* MgS₃Zn₂ (space group I4̄m2): HSE06 computed band gap 3.68 eV
* Sc2AlGaN4 (space group C2/m), -1.2% biaxial strain in the (001) plane: r2SCAN+D3(BJ)-ATM+SOC computed band gap 1.51 eV
* half-Heusler HfRhAs (space group F-43m): DD-r2SCANH computed band gap 0.98 eV
* AlBiGaSb (space group Cc), +1.5% shear strain between [001] and [010]: HSE06 computed band gap 0.38 eV
* NaO₉Rb₂Ta₃ (space group P3̄m1): HISS+SOC computed band gap 4.22 eV
* paratellurite (tellurium dioxide), -1.2% uniaxial strain along [100]: AM05 computed band gap 2.87 eV; vs measured: unstrained TeO2 (P43212): band gap = 3.69 eV (powder, 295 K, diffuse reflectance)
* N₂NaTa (space group R3̄m), at 2.5 GPa: PBEsol computed band gap 1.20 eV
* Al₆As₂P₃Sb (space group P3m1): PBEsol computed band gap 0.29 eV